Compound & Symmetry & System & Method & Remark & Result & experiment \\
\hline
AuCu3-type YIn3 & Pm-3m & +1% biaxial strain in the (001) plane, other dimensions held & PBEsol & - & lowest zone-center optical phonon frequency (negative if imaginary) 89.35 cm^-1; 300 K lattice-scattering resistivity in the basal plane 13.81 μΩ cm; phonon-limited electrical resistivity ρ_c at room temperature 12.93 μΩ cm; EPC constant λ 0.483; mean free path of electrons at room temperature 9.207 nm & unstrained YIn3 (Pm-3m): resistivity 8 μΩ cm (single crystal, 295 K, four-wire resistance) \\
tetragonal ScTiN2 & P4/mmm, #123 & superlattice with 1/1 periodicity & r2SCAN & - & density of electronic states g(E) within roughly 0.4 eV on either side of the Fermi level 0.281 states/eV per atom & - \\
cubic Ru3Al & Fm-3m, #225 & - & vdW-DF-C09 & - & density of electronic states g(E) within roughly 0.2 eV on either side of the Fermi level 0.988 states/eV per atom; average electron speed at the Fermi level 2.121 10⁵ m/s; spin polarization near E_F -2.65 %; largest local magnetic moment (spin contribution) 0.811 μB & - \\
LaPt5 & P6/mmm & - & r2SCAN & - & ΔH_f -0.8 eV per atom & - \\
Ag3Sn & Pm-3m & - & PBEsol & doubtful & average electron speed at the Fermi level 11.73 10⁵ m/s & - \\
rhombohedral Ti3Ta3Al2 & R32, #155 & - & EAM (force field) & - & bulk modulus B_0 123 GPa & - \\
WMo & P4/nmm & - & AM05 & - & cell volume per atom 15 Å³/atom & - \\
B2 nickel monoaluminide & - & - & PBE & - & density of electronic states g(E) within roughly 0.2 eV on either side of the Fermi level 0.431 states/eV per atom; average electron speed at the Fermi level 6.806 10⁵ m/s & - \\
TaNb3 & P4/mmm & on the lattice of TaMo3 & PBEsol & - & computed bandgap energy 0.0 eV & - \\
trigonal MgZnO2 & P3m1, #156 & +1.5% [0001] uniaxial strain & r2SCAN & doubtful & hole effective mass (harmonic mean over directions) 0.869 m_e & - \\
antifluorite lithium sulfide & - & under 6 GPa pressure & PBEsol & - & cell volume per atom 13 Å³/atom & Li2S (Fm-3m) at ambient pressure: volume 15.62 Å³/atom (diffraction) \\
CaGeO3 & R-3c & - & PBEsol & - & cell volume per atom 14 Å³/atom & CaGeO3 (Pnma): volume 10.32 Å³/atom (diffraction) \\
β-mercury sulfide & - & - & PBE & - & cell volume per atom 27 Å³/atom & volume 25.05 Å³/atom (diffraction) \\
cubic aluminum (Al) & Fm-3m, #225 & -0.5% biaxial strain parallel to (110) & r2SCAN & doubtful: the k-mesh, or the interpolation on it, may be too coarse & EPC constant λ 0.367; mean free path of electrons at room temperature 27.88 nm & unstrained Al (Fm-3m): electron–phonon coupling constant 0.4 \\
rhombohedral SrCP2 & R-3m, #166 & - & GLLB-SC & - & computed bandgap energy 1.9 eV & - \\
macedonite (lead titanate) & - & - & GW (G0W0 from PBEsol) & - & computed E_g^dir 4.083 eV & - \\
cubic AuZn2 & Fm-3m, #225 & - & r2SCAN & - & cell volume per atom 18 Å³/atom & - \\
β1-Cu3Al & Fm-3m, #225 & under 5 GPa pressure & PBE & - & density of electronic states g(E) within roughly 0.2 eV on either side of the Fermi level 0.270 states/eV per atom; average electron speed at the Fermi level 11.73 10⁵ m/s & - \\
tetragonal TiSi3C4 & P-4m2, #115 & +2% biaxial strain parallel to (001) & PBEsol & - & CBM effective mass 0.39 m_e & - \\
YPtSb & F-43m & - & PBEsol & - & cell length a 6.528 Å; ρ_calc 9.687 g cm⁻³; mean nearest-neighbour (NN) spacing 2.827 Å; mean Y–neighbor distance (4 nearest neighbors) 2.827 Å & a = 6.516 Å (diffraction) \\
orthorhombic WTiC2 & Pmm2, #25 & - & PBE & doubtful: it includes the strain energy of another functional's geometry & ΔH_f -0.1 eV per atom & - \\
tetragonal TaW & P4/nmm, #129 & superlattice with 2/2 periodicity & PBEsol & - & 300 K lattice-scattering resistivity in the basal plane 4.954 μΩ cm; phonon-limited electrical resistivity ρ_c at room temperature 5.450 μΩ cm; EPC constant λ 0.278; mean free path of electrons at room temperature 14.89 nm & - \\
tetragonal YScIn2N4 & P4mm, #99 & - & GW (G0W0 from PBE) & - & computed E_g^dir 1.350 eV & - \\
tetragonal B2NP & P-4m2, #115 & +0.5% [001] uniaxial strain & PBEsol & - & bulk modulus B_0 229 GPa & - \\
zinc-blende GaP & F-43m & at 8 GPa & LDA & - & CBM effective mass 0.31 m_e & GaP (zincblende, F-43m) at ambient pressure: electron mass 0.35 m_e \\
hexagonal close-packed rhenium & - & - & optB88-vdW & - & ρλ figure of merit for c-axis transport 4.495 10⁻¹⁶ Ω m² & - \\
alpha-titanium & P63/mmc, #194 & - & PBEsol & - & computed bandgap energy 0.0 eV & band gap 0 eV (a metal, no gap) \\
B2 NiGa & Pm-3m, #221 & - & PBEsol & - & bulk modulus B_0 177 GPa & - \\
tetragonal NiIr3 & P4/mmm, #123 & - & LDA & - & density of electronic states g(E) within roughly 0.2 eV on either side of the Fermi level 1.089 states/eV per atom; average electron speed at the Fermi level 4.167 10⁵ m/s; modulus of rigidity (Hill average) 198.9 GPa; VRH Young's modulus 504.0 GPa; elastic modulus C11 661.5 GPa; elastic modulus C12 194.4 GPa & - \\
TaTiCo6 & P-6m2 & - & PET-OMat-S (machine-learned potential) & without LO-TO splitting & highest optical phonon frequency at Γ 270 cm^-1 & - \\
AuCu3-type YPt3 & - & - & rev-vdW-DF2 & - & computed bandgap energy 0.0 eV & - \\
Cu3Au-type Pt3In & - & -1.5% (001) biaxial strain, out-of-plane dimension fixed & PBEsol & - & intrinsic resistivity at 300 K 17 μΩ cm & - \\